[PET-OMat-S (machine-learned potential)] indium oxide fluoride (InOF) in #70, shear strain of +6.75% between the [100] and [010] directions: ΔE vs. the undeformed cell = 13.07 meV/atom, τ = 4.701 GPa
[PET-MAD-S 1.6 (machine-learned potential)] rock-salt LaAs in Fm-3m: average volume per atom = 29 Å³ per atom; vs measured: volume = 29.09 Å³/atom (diffraction)